According to r²SCAN, ZnGa2TiN4 (space group P-42m) has a volume of 11.6 Å³ per atom.

At the r2SCAN+rVV10 level, Cs6PtTe2 (space group Fm-3m) shows a strongest infrared line of 50 cm⁻¹, a strength of the strongest infrared line of 260 km/mol per formula unit, a strength per volume of all the infrared lines of 1.20 km/mol per Å³, a share of the strongest infrared line in the strength of all of 53 % and a highest vibration at Γ, without the longitudinal shift of 111 cm⁻¹.

At the HSE06+D3 level, MoTe2 (space group P6_3/mmc) shows a calculated least direct gap of 1.34 eV and a density of 8.49 g/cm³. Measurements on MoTe2 (P63/mmc) find a smallest direct gap of 1.06 eV (roughly, as the A exciton's energy, at an unstated temperature, by spectroscopic ellipsometry, on exfoliated multilayer flakes) and a density of 7.7 g/cm³ (hexagonal, 298 K).

At the rev-vdW-DF2 level, SnBrF3 (space group P4/mmm) shows a calculated band gap of 0.66 eV.

According to r2SCAN+rVV10, Nd2Mg3O2Br8 (space group P-3m1) (temperature: 300) has a lattice thermal conductivity in its best direction at 300 K by the Boltzmann equation in r2SCAN of 6.20 W/(m K), a mean lattice thermal conductivity with one isotope of each element at 300 K by the Boltzmann equation in r2SCAN of 4.35 W/(m K), a share of the heat-carrying phonons' scattering that is by four-phonon collisions at 300 K by the Boltzmann equation in r2SCAN of 8 % and a free path beyond which half of the heat is carried at 300 K by the Boltzmann equation in r2SCAN of 22.0 nm.

At the r²SCAN level, Lu3Ni2Ir4B3 (space group C222) shows a root-mean-square Fermi velocity of 2.73 10⁵ m/s.

At the vdW-DF-cx level, RaHgTeS (space group Cmc2_1) shows a calculated band gap of 0.79 eV.

According to r²SCAN, Mo2OsB2 (space group Pnnm) has a bulk modulus of 339 GPa.

At the r2SCAN+rVV10 level, Pb3SnS3I2 (space group P3m1) shows a formation energy of -0.62 eV per atom.

According to r2SCAN+D4, LiAuC2 (space group P-6m2) has a density-of-states mass of the electrons of 0.57 mₑ, an electrons' least distance to the next band, among the states near their edge of 3.21 eV, an electron mass in the lightest direction of 0.16 mₑ, an electron mass in the heaviest direction of 0.29 mₑ, an electrons' distance to the next band at their edge of 3.53 eV and a density-of-states mass of the holes of 3.26 mₑ.

According to r²SCAN, ZrTi3H4 (space group Pmmm) has a magnetic moment of 0.00 μB per atom.

According to r²SCAN, RhAuBi2 (space group P-3m1) has a phonon-limited resistivity at 300 K of 21.2 μΩ cm.

According to r2SCAN+rVV10, LiInTe2 (space group I4_1/amd) has a formation energy of -0.63 eV per atom.

According to HSE06, ZnInPS (space group Pmn2_1) has a volume of 23.0 Å³ per atom.

At the PBE level, ScTcC2 (space group R-3m) shows a density of 6.39 g/cm³, an energy above competing phases of 192 meV/atom, a cohesive energy of 6.85 eV/atom and a states at Fermi level of 0.28 per eV per atom.

According to r²SCAN, SrTlIn (space group P63mc) (wavelength: 275, thickness: 10) has a chroma C* of 3, a share of sunlight that a flat surface absorbs of 38 %, a transmittance of daylight through a film 10 nm thick of 15 %, a width of the hyperbolic range of photon energy of 0.00 eV and a contrast of the reflectance between polarisations at 275 nm of 23 points.